DFT results

Compound; Space group; System; Functional; Remark; Result; expt.
Sr2HfNbO6; Pmmm; -; DFT (r2SCAN); -; "density 6.667 g/cm³; mean distance to the nearest neighbour 2.198 Å; lattice constant a 4.068 Å; lattice constant b 4.070 Å; lattice constant c 8.162 Å; mean distance from the Nb site to its 6 nearest neighbours 2.030 Å"; -
ordered Si0.5Ge0.5; Imm2; -; GFN1-xTB (tight binding); without LO-TO splitting; highest zone-center phonon frequency 429 cm-1; Si0.5Ge0.5 (diamond-type random alloy, Fd-3m): highest zone-centre phonon 490 cm⁻¹ (film, 300 K, Raman scattering)
layered perovskite Sr2MoO4; I4/mmm; -2.4% uniaxial strain along [110]; PET-MAD-S 1.6 (machine-learned potential); -; volume 13.9 Å³/atom; -
ZrNbSi4; F222; -; PET-OMat-S (machine-learned potential); -; volume 15.7 Å³/atom; -
rocksalt yttrium monosulfide; -; -; DFT (r2SCAN); -; "density of states within about 0.2 eV of the Fermi level 0.420 states/eV per atom; mean Fermi velocity 9.360 10⁵ m/s; Drude plasma energy (mean over directions) 7.093 eV; resistivity times mean free path, ρλ (mean over directions) 9.777 10⁻¹⁶ Ω m²"; -
rocksalt germanium carbide; Fm-3m; -; DFT (r2SCAN); -; "elastic constant C44 158.7 GPa; Poisson's ratio (Hill average) 0.213; longitudinal speed of sound in a polycrystal 7.193 km/s; transverse speed of sound in a polycrystal 4.342 km/s; elastic Debye temperature 657.6 K"; -
CuAu-ordered Ga2AsSb; P-4m2; +4.5% uniaxial strain along [001]; DFT (PBE); -; volume 27.3 Å³/atom; -
rock-salt LaAs; Fm-3m; at 3 GPa; DFT (PBE); -; volume 28.5 Å³/atom; LaAs (Fm-3m) at ambient pressure: volume 29.09 Å³/atom (diffraction)